Calculations on a 2D slab of HfSnSe₂Te₂ (+1% biaxial strain in its plane) with MS2 (remark: doubtful) yield a work function of 5.41 eV.
With MACE-MPA-0 (machine-learned potential), we obtain for monoclinic ZrV₂N₃ (space group C2/m) a volume of 10.1 Å³ per atom.
With MACE-MPA-0 (machine-learned potential), we obtain for trigonal Ru₃Ni₅Ge₂Si₂ (space group P3m1) a volume of 12.2 Å³ per atom.
Calculations on a 2D slab of TeMoO₆ (on the lattice of WMoO6) with GGA-PBE yield a work function of 8.03 eV.
With GGA-PBEsol, we obtain for PrFeNi4 (space group P-6m2) a magnetic moment of 0.73 μB per atom. In experiments on PrFeNi4 (alloy, P6/mmm), the saturation moment per atom is 1.167 μB (4.2 K, magnetization).
With HSEsol, we obtain for orthorhombic HfZr₂SiO₈ (space group Cmm2) a calculated smallest direct gap of 4.055 eV.
Calculations on a sheet of Mo3S4Te2 (+0.8% uniaxial strain along a shortest lattice vector) with GGA-PBE yield a calculated smallest direct gap of 1.575 eV.
With SevenNet-l3i5 (machine-learned potential), we obtain for orthorhombic TiTaW (space group Imma) a volume of 17.1 Å³ per atom.
Calculations on Zr2VRu3Si3 (space group Amm2) with SevenNet-0 (machine-learned potential) yield a volume of 15.3 Å³ per atom.
Calculations on hexagonal LiRu₆P₄ (space group P6̄m2) with DFT-LDA yield a density of states within about 0.4 eV of the Fermi level of 0.574 states/eV per atom.
With PET-OMat-S+D3(BJ) (machine-learned potential), we obtain for rutile tin dioxide (space group P4₂/mnm) (+1.2% biaxial strain in the (001) plane) an energy relative to the unstrained cell of 3.050 meV/atom and a mean in-plane stress, positive in tension of 3.214 GPa.
With HSEsol, we obtain for InGaAl2N4 (space group P-4m2) a calculated band gap of 2.77 eV.
With r²SCAN, we obtain for tetragonal HfCoNiSi₂ (space group I4̄m2) (-2.4% biaxial strain in the (001) plane) (remark: doubtful) an energy relative to the unstrained cell of 14.63 meV/atom.
Calculations on monoclinic RbGeBrI₂ (space group Cm) (+1.2% uniaxial strain along [001]) with PBE+D3(BJ) yield an electron effective mass of 0.28 electron masses.
Calculations on orthorhombic InAl₃P₂As₂ (space group Pmm2) with GFN1-xTB (tight binding) yield a volume of 22.6 Å³ per atom.
Calculations on rhombohedral InGaSe₂ (space group R3m) (+3% uniaxial strain along [1-100]) with r2SCAN+D3(BJ) yield a lattice constant a of 3.961 Å, a lattice constant c of 24.52 Å, a density of 5.219 g/cm³, a mean distance to the nearest neighbour of 2.558 Å, a shortest distance from In to its first shell of neighbours of 2.614 Å and a longest distance from In to its first shell of neighbours of 2.628 Å.
With GGA-PBE, we obtain for B2 sodium bromide a static dielectric constant of 28.9. Measurements on NaBr (Fm-3m) find a static permittivity of 5.99 (bulk).
With MACE-MPA-0 (machine-learned potential), we obtain for monoclinic MgZn₂S₃ (space group Cc) a formation energy of -1.01 eV per atom.
With PW91, we obtain for trigonal LaScAl₂O₆ (space group P3̄m1) a calculated band gap of 3.50 eV.
With GGA-PBE, we obtain for monoclinic niobium pentoxide (space group P2/m) (-3% uniaxial strain along [010], other dimensions held) a calculated smallest direct gap of 2.467 eV. When unstrained Nb2O5 (orthorhombic, Pbam) is measured, the band gap is 3.5 eV.
With GGA-PBEsol, we obtain for bcc titanium a density of states within about 0.2 eV of the Fermi level of 2.143 states/eV per atom and a mean Fermi velocity of 3.064 10⁵ m/s.
Calculations on YScBN3 (space group P3m1) with PET-OMat-S (machine-learned potential) (remark: without LO-TO splitting) yield a highest zone-center phonon of 695 cm⁻¹.
Calculations on trigonal ZrSn₄S₁₀ (space group P3̄m1) (+1.6% biaxial strain in the (0001) plane) with PBE+D3(BJ) yield a strain normal to the (0001) plane of -1.299 %.
With PBEsol+SOC, we obtain for rhombohedral BST50 (space group R3m) (-1% biaxial strain in the (0001) plane) a volume of 12.1 Å³ per atom.
With GGA-PBE, we obtain for tetragonal IrCo₄Si₁₀ (space group I4/mmm) a density of states within about 0.4 eV of the Fermi level of 0.360 states/eV per atom.
With GFN1-xTB (tight binding), we obtain for monoclinic W₂Mo₂Se₇Te (space group Pm) (-1.5% biaxial strain in the (100) plane) (remark: doubtful: it relaxed to a cell whose proportions differ from the given one's by over 8%) a volume of 18.7 Å³ per atom.
Calculations on CuAl2-type AgIn₂ (+3.6% biaxial strain in the (100) plane) with GGA-PBEsol yield a volume of 22.2 Å³ per atom. As measured, unstrained AgIn2 (I4/mcm) has a volume of 22.17 Å³/atom (diffraction).
Calculations on orthorhombic ScSr₂TaO₆ (space group Pmm2) with MACE-MPA-0 (machine-learned potential) (remark: without LO-TO splitting) yield a highest zone-center phonon of 786 cm⁻¹.
With r2SCAN+rVV10, we obtain for cubic LiPt₂Sn (space group Fm3̄m) a density of states within about 0.2 eV of the Fermi level of 0.405 states/eV per atom and a mean Fermi velocity of 8.543 10⁵ m/s.
Calculations on θ-alumina (space group C2/m) (+1% uniaxial strain along [010]) with PET-OMAD-S (machine-learned potential) yield a lowest optical phonon at the zone centre (negative if imaginary) of 189.8 cm⁻¹.
With GGA-PBEsol, we obtain for L12 PtCu₃ (on the lattice of PtNi3) (remark: doubtful) a mean Fermi velocity of 5.901 10⁵ m/s.
With r²SCAN, we obtain for monoclinic K₃CoTi₇O₁₇ (space group Cm) a magnetic moment of 0.00 μB per atom.